tetradymite-type Bi₂SeTe₂ [R3̄m] by r2SCAN+D3(BJ) => volume 32.9 Å³/atom
Mg₁₀AlAs [Amm2] by MACE-MPA-0 (machine-learned potential) => energy of formation -0.02 eV/atom
ordered InSe₀.₅S₀.₅, two-dimensional (2D) nanosheet by DFT (PBEsol) => lowest optical phonon at the zone centre (negative if imaginary) 38.84 cm⁻¹
La2Fe2AlSn [Pnma] by DFT (PBE) => volume 21.6 Å³/atom
rocksalt RbBr by GW (G₀W₀@PBE) => calculated band gap 6.85 eV; vs experiment: band gap = 7.2 eV (rock salt, mostly low-temperature values)
In₂SbI, two-dimensional (2D) nanosheet by DFT (PBEsol) => hole mass (harmonic mean over directions) 0.160 m_e
1T-HfS2 [P-3m1], +3% biaxial strain in the (0001) plane, other dimensions held by HSE06@PBE => calculated band gap 2.02 eV; vs experiment: unstrained HfS2 (CdI2-type layered hexagonal, P-3m1): band gap = 2.01 eV (single crystal, 300 K, optical absorption)
trigonal Te by SevenNet-0 (machine-learned potential) (remark: doubtful: it relaxed to a cell whose proportions differ from the given one's by over 8%) => shear modulus (Hill average) 3.86 GPa, Young's modulus (Hill average) 8.34 GPa, elastic constant C11 17.06 GPa, elastic constant C12 4.67 GPa, elastic constant C13 1.08 GPa, elastic constant C33 1.18 GPa; vs experiment: shear modulus = 16.7 GPa (A8), Young's modulus = 39 GPa, C11 = 32.7 GPa (trigonal, single crystal, constant electric field), C12 = 9 GPa (single crystal, 293 K, ultrasonic), C13 = 25.7 GPa (single crystal), C33 = 72.2 GPa (trigonal, single crystal)
Sr₃HfTiO₇ [I4mm], (110)-plane biaxial strain: +2%, cell clamped out of plane by DFT (PBEsol) => mean electron mass 0.67 m_e
SiZrO4 [P21] by DFT (PBE) => mean electron mass 1.28 m_e
Y₂Sc₃AlN₆ [Cm] by MACE-MPA-0+D3(BJ) (machine-learned potential) (remark: without LO-TO splitting) => top optical phonon 654 cm-1
CuCrSiO₄ [Pnma] by PBE+U => net moment 0.43 μB/atom
AuZnAl [F4̄3m], at the lattice parameters of PtZnAl by DFT (PBEsol) (remark: without LO-TO splitting) => top optical phonon 263 cm-1
alpha′-Ag₃In, +3% axial strain in the [001] direction by DFT (r2SCAN) => density of states within about 0.2 eV of the Fermi level 0.283 states/eV per atom, mean Fermi velocity 12.47 10⁵ m/s
NiO [Fm3̄m], (001)-plane biaxial strain: +1.5%, cell clamped out of plane by LDA (VWN) (remark: not the ground state) => calculated band gap 0.00 eV; vs experiment: unstrained NiO (Fm-3m): band gap = 3.72 eV
Ti₆AlSiC₄ [P6̄m2], external pressure of 8 GPa by DFT (PBE) => volume 11.9 Å³/atom
Sb₂SeTe₂ [C2/m], biaxial ε_∥ = +1.5%, (001) plane by PET-OMAD-S+D3(BJ) (machine-learned potential) => energy relative to the unstrained cell 1.461 meV/atom, mean in-plane stress, positive in tension 0.501 GPa
Al4P3Sb [Cm], +2.4% shear strain between [010] and [001] by DFT (PBEsol) (remark: doubtful) => hole mass (harmonic mean over directions) 0.281 m_e
rocksalt TiN, biaxial ε_∥ = -0.75%, (001) plane by GFN1-xTB (tight binding) => lowest optical phonon at the zone centre (negative if imaginary) 265.5 cm⁻¹
WMoSe₂Te₂ [P6̄m2], under uniaxial strain of +2% in the [112̄0] direction, other dimensions fixed by DFT-LDA => calculated smallest direct gap 0.579 eV
Pb2TiRuO6 [Pmm2], +0.8% biaxial strain in the (001) plane by hybrid DFT (HSE06) => largest spin moment on one atom 1.093 μB
NbTi₃O₈ [Pmm2], +2.25% [010]/[100] shear strain by DFT (PBEsol) (remark: doubtful) => density of states within about 0.4 eV of the Fermi level 0.320 states/eV per atom
FeNi [Pm3̄m] by MS2 => net moment 1.80 μB/atom; vs experiment: FeNi (alloy, Fm-3m): saturation moment per atom = 1.64 μB (magnetic induction)
Ru₃RhAl₄ [Im3̄m] by vdW-DF-cx (remark: doubtful) => density of states within about 0.4 eV of the Fermi level 0.640 states/eV per atom
CoSbO₃ [P4mm] by rev-vdW-DF2 => lattice constant a 3.645 Å, lattice constant c 4.728 Å, density 6.046 g/cm³, mean distance to the nearest neighbour 1.933 Å
ordered Zr₀.₅Ti₀.₅C [Pmmn] by DFT (PBEsol) => density 6.038 g/cm³, mean distance to the nearest neighbour 2.183 Å, lattice constant a 3.274 Å, lattice constant b 4.821 Å, lattice constant c 5.684 Å, mean distance from the C site to its 8 nearest neighbours 2.289 Å
PbSnO₂ [P4mm] by r2SCAN+rVV10 => calculated smallest direct gap 2.146 eV
K₄ZnP₂ [R3̄m] by HSE06@PBE => calculated band gap 1.55 eV
Ga5AlP5As [Cm], -1% biaxial strain in the (001) plane by vdW-DF2 => hole mass (harmonic mean over directions) 0.239 m_e
R8 Ge by GFN1-xTB (tight binding) => volume 22.4 Å³/atom; vs experiment: Ge (Fd-3m): volume = 22.63 Å³/atom (298 K, diffraction)
PtMnSb [I4̄m2] by MACE-MPA-0 (machine-learned potential) (remark: not the ground state; doubtful) => energy of formation -0.42 eV/atom
WO3 [Im-3], +5.4% shear strain between [001] and [110] by DFT (PBE) (remark: doubtful) => mean electron mass 0.24 m_e; vs experiment: unstrained WO3 (P21/c): electron mass = 0.9 m_e (298 K, approximate value)